crystal  symmetry  case  method  remark  result  expt.
cubic Ta₂CrRu intermetallic  Fm3̄m  fixed Ta₂WRu cell  DFT-LDA  -  calculated band gap 0.00 eV  -
tetragonal ordered MoGe₀.₄Si₀.₆  P4/mmm  -  HSE06 hybrid DFT  -  calculated band gap 0.00 eV  -
rhombohedral K₃Ag₃Bi₂ intermetallic  R3̄m  -  r2SCAN meta-GGA  -  lowest zone-centre optic mode frequency (negative when imaginary) 47.39 1/cm; average high-frequency dielectric constant 9.057; long-wavelength refractive index n∞ averaged over polarisation directions 3.010  -
ScZrPd6  P4/mmm  -  optB86b-vdW  -  calculated band gap 0.00 eV  -
tetragonal sodium beryllium antimonide NaBeSb  P4/nmm  -  HSE06 hybrid DFT  -  formation enthalpy -0.23 eV per atom  -
tetragonal CuAl₃P₂Se₂  P4̄m2  -  HSE06 hybrid DFT  doubtful: it includes the strain energy of another functional's geometry  formation enthalpy -0.77 eV per atom  -
RuCu  P4/mmm  on the lattice of RuIr  rSCAN  -  DOS within ~0.2 eV of EF 0.859 states/eV per atom; Fermi velocity averaged over the Fermi surface 4.290 10⁵ m/s; spin polarization ratio near the Fermi energy 21.88 %; maximum local spin moment 1.481 Bohr magnetons  -
L12 Pd₃Sn  -  (001) biaxial strain, ε = +2.4%  DFT (PBEsol)  -  cell volume per atom 16.0 Å³ per atom  unstrained Pd3Sn (Pm-3m): volume = 15.61 Å³/atom (diffraction)
tetragonal lutetium scandium indium nitride LuSc₂InN₄  I4/mmm  -  PET-OMAD-S (machine-learned potential)  without LO-TO splitting  highest Γ-point phonon frequency 518 1/cm  -
tetragonal MgInBr₂Cl  P4/mmm  [110] axis strained by +3%, remaining dimensions unchanged  HSE06 hybrid DFT  -  lowest zone-centre optic mode frequency (negative when imaginary) -32.80 1/cm  -
Ag10PtAu  Fmmm  -  r2SCAN meta-GGA  -  density 11.92 g/cc; mean nearest-neighbour distance 2.856 Å; mean Pt–neighbor distance (12 nearest neighbors) 2.881 Å; mean Au–neighbor distance (12 nearest neighbors) 2.888 Å  -
LaRu2SiAs  I4mm  at 2 GPa  r2SCAN meta-GGA  -  relative volume change -1.548 %  -
tetragonal Co₂IrAl₃ intermetallic  P4/mmm  -  DFT (PBEsol)  -  cell volume per atom 12.0 Å³ per atom  -
orthorhombic lead oxide PbO  Imm2  (001) biaxial strain, ε = +0.8%  TPSS  -  ΔE vs. the undeformed cell 0.584 meV/atom; half-trace of the in-plane stress tensor (compression negative) 0.569 GPa  -
tetragonal MgWRh₂ intermetallic  P4/mmm  (100) biaxial strain, ε = +1.5%  DFT (PBEsol)  doubtful  ΔE vs. the undeformed cell 6.289 meV/atom  -
rhombohedral magnesium cadmium zinc oxide MgCd₂Zn₂O₅  R3m  -  optPBE-vdW  -  electron band mass 0.11 m_0  -